{"formula": "AgSn₂ intermetallic", "sg": "Fm3̄m", "xc": "r2SCAN meta-GGA", "volume [Å³/atom]": 25.5}
{"formula": "fluorite-type CoSi2", "sg": "Fm-3m", "xc": "RPBE", "remark": "without LO-TO splitting", "highest zone-center phonon [cm-1]": 321}
{"formula": "indium gallium nitride (In₂GaN₃)", "sg": "P3m1", "xc": "PET-OMat-S (machine-learned potential)", "bulk modulus [GPa]": 130}
{"formula": "ordered FeS₀.₅Se₀.₅", "sg": "P4mm", "xc": "r2SCAN meta-GGA", "remark": "doubtful: it includes the strain energy of another functional's geometry", "formation energy [eV/atom]": -0.17}
{"formula": "GaInN2", "sg": "Cmmm", "xc": "DFT (PBE)", "calculated band gap [eV]": 0.34, "measured": "In0.5Ga0.5N (alloy, wurtzite, P63mc): band gap 1.75 eV (film, 295 K, optical absorption)"}
{"formula": "SnGe₂SiO₈", "sg": "Immm", "xc": "rigid-ion Morse (force field)", "bulk modulus [GPa]": 270}
{"formula": "PbCdSSe", "sg": "P6̄m2", "case": "external pressure of 3 GPa", "xc": "PBE+D3(BJ)", "calculated band gap [eV]": 0.00}
{"formula": "magnesium beryllium zinc sulfide (Mg₃Be₃Zn₂S₈)", "sg": "C2/m", "xc": "r2SCAN meta-GGA", "density [g/cm³]": 2.953, "mean distance to the nearest neighbour [Å]": 2.253, "lattice constant a [Å]": 24.53, "lattice constant b [Å]": 3.450, "lattice constant c [Å]": 6.591, "β of the conventional cell [°]": 100.8}
{"formula": "Mg6O5S", "sg": "P2/m", "case": "-0.75% uniaxial strain along [010]", "xc": "DFT (PBEsol)", "electron effective mass [m_e]": 0.31}
{"formula": "ordered AlAs₀.₅Sb₀.₅", "sg": "P4̄m2", "xc": "PBE+D4", "bulk modulus [GPa]": 62}
{"formula": "strontium barium magnesium antimonide (SrBaMg₄Sb₄)", "sg": "P2/m", "xc": "HSE06 hybrid DFT", "calculated band gap [eV]": 1.39}
{"formula": "NaCl-type strontium oxide", "case": "+2% [001] uniaxial strain", "xc": "DFT (PBEsol)", "energy relative to the unstrained cell [meV/atom]": 3.056, "uniaxial stress, positive in tension [GPa]": 2.917}
{"formula": "wurtzite copper(I) iodide", "xc": "GFN1-xTB (tight binding)", "elastic constant C33 [GPa]": 90.55, "elastic constant C44 [GPa]": 15.01, "Poisson's ratio (Hill average)": 0.351, "longitudinal speed of sound in a polycrystal [km/s]": 3.806, "transverse speed of sound in a polycrystal [km/s]": 1.823, "elastic Debye temperature [K]": 197.1, "measured": "CuI (F-43m): Debye temperature 165 K (from elastic constants, from the elastic constants measured by Hanson et al.); CuI (zincblende, F-43m): longitudinal speed of sound 2.797 km/s (single crystal, 300 K, Hill average of single-crystal constants, ultrasonic pulse)"}
{"formula": "Dion–Jacobson layered perovskite CsLaNb₂O₇", "case": "+1% [100] uniaxial strain", "xc": "HSE06@PBE", "calculated smallest direct gap [eV]": 3.770}
{"formula": "disilicon dinitride oxide", "sg": "Cmc2₁", "case": "-1.5% (010) biaxial strain", "xc": "r2SCAN meta-GGA", "electron effective mass [m_e]": 0.45}
{"formula": "ordered CdSe₀.₂Te₀.₈", "sg": "R3m", "case": "+1.6% (0001) biaxial strain", "xc": "bond-order (force field)", "volume [Å³/atom]": 33.3}
{"formula": "magnesium cobalt oxide (MgCo₂O₃)", "sg": "P3m1", "xc": "rigid-ion Morse (force field)", "lowest optical phonon at the zone centre (negative if imaginary) [cm⁻¹]": 59.58}
{"formula": "ordered HfS₀.₅Se₁.₅", "case": "ultrathin sheet", "xc": "DFT-LDA", "electron affinity [eV]": 5.24}
{"formula": "zinc silicate", "sg": "I4̄2d", "case": "-1% (001) biaxial strain", "xc": "rigid-ion Morse (force field)", "energy relative to the unstrained cell [meV/atom]": 0.664, "mean in-plane stress, positive in tension [GPa]": -0.908}
{"formula": "titanium orthosilicate", "sg": "F4̄3m", "xc": "PBEsol+U", "electron effective mass [m_e]": 3.87}
{"formula": "SiGe", "sg": "P63/mmc", "xc": "PET-MAD-S 1.6 (machine-learned potential)", "energy relative to the Cm structure [meV/atom]": 491.8}
{"formula": "In3GaSe6", "sg": "R3", "xc": "DFT (PBE)", "density [g/cm³]": 5.772, "mean distance to the nearest neighbour [Å]": 2.665, "lattice constant a [Å]": 6.904, "lattice constant c [Å]": 18.57, "mean distance from the Se site to its 4 nearest neighbours [Å]": 2.764, "measured": "Ga0.5In1.5Se3 (alloy, β-In2Se3 type): density 5.42 g/cm³ (X-ray density)"}
{"formula": "CoCuAl", "sg": "I4mm", "xc": "DFT (PBE)", "mean Fermi velocity [10⁵ m/s]": 4.040}
{"formula": "potassium lanthanum titanium oxide (KLaTi₂O₆)", "sg": "P4/mmm", "case": "+3% [100] uniaxial strain", "xc": "DFT-LDA", "lattice constant c [Å]": 7.687, "density [g/cm³]": 5.256, "mean distance to the nearest neighbour [Å]": 2.080, "shortest distance from K to its first shell of neighbours [Å]": 2.757, "longest distance from K to its first shell of neighbours [Å]": 2.876, "mean transverse strain [%]": -0.650}
{"formula": "α-GeTe", "sg": "R3m", "case": "-1.5% biaxial strain in the (11-20) plane", "xc": "DFT (PBE)", "energy relative to the unstrained cell [meV/atom]": 3.235, "mean in-plane stress, positive in tension [GPa]": -1.247}
{"formula": "AlB₅N₆", "sg": "Cm", "case": "-1.2% (100) biaxial strain", "xc": "PET-MAD-S 1.6 (machine-learned potential)", "volume [Å³/atom]": 6.5}
{"formula": "alpha-copper indium diselenide", "case": "+2% [001] uniaxial strain", "xc": "DFT (PBE)", "volume [Å³/atom]": 25.4, "measured": "unstrained CuInSe2 (I-42d): volume 24.24 Å³/atom (diffraction)"}
{"formula": "LaMnGa₂ intermetallic", "sg": "P4/mmm", "case": "+2.4% (001) biaxial strain", "xc": "DFT (PBEsol)", "strain normal to the (001) plane [%]": -1.583}
{"formula": "GeSi2O6", "sg": "C2", "case": "+1% biaxial strain in the (100) plane", "xc": "AM05", "remark": "doubtful", "hole mass (harmonic mean over directions) [m_e]": 3.663}
{"formula": "iron", "sg": "I4/mmm", "case": "under +2.25% shear between [100] and [001]", "xc": "SCAN", "density of states within about 0.4 eV of the Fermi level [states/eV per atom]": 1.060, "largest spin moment on one atom [μB]": 2.182, "measured": "unstrained Fe (γ (fcc)): ordered moment 0.7 μB (for Fe, precipitates in fcc copper, 1.5-4.6 K, neutron diffraction)"}
{"formula": "MgZnHgTe3", "sg": "Imm2", "case": "+2% biaxial strain in the (001) plane, other dimensions held", "xc": "DFT (PBEsol)", "hole mass (harmonic mean over directions) [m_e]": 0.178, "energy relative to the unstrained cell [meV/atom]": 6.570, "mean in-plane stress, positive in tension [GPa]": 1.674}
{"formula": "SnPt2S6", "sg": "P-31m", "case": "+2% biaxial strain in the (0001) plane, other dimensions held", "xc": "DFT-LDA", "hole mass (harmonic mean over directions) [m_e]": 0.859}